Computed values

Na$_2$S$_4$W [I-42m] / r2SCAN meta-GGA / optical permittivity ε$_{opt}$ 4.12 / wavenumber of the softest optical phonon 47 cm⁻¹ / highest Γ-point phonon frequency including LO–TO splitting 476 cm⁻¹ / vibrational frequency of sodium moving in phase with its own copies 138 cm⁻¹
cubic F$_6$K$_2$Si [Fm-3m] / r2SCAN+rVV10 (remark: without LO-TO splitting) / maximum zone-center phonon frequency (no LO-TO splitting) 734 cm⁻¹; vs expt.: highest zone-centre phonon 722 cm⁻¹ (cubic, powder, infrared and INS)
Se$_5$Y$_6$ [C2/m] / r2SCAN meta-GGA / magnetization M 0.00 μB per atom
Bi$_6$Li$_5$ [Immm] / anisotropic Eliashberg theory in PBEsol / T$_c$ (aniso. Eliashberg) 2.3 K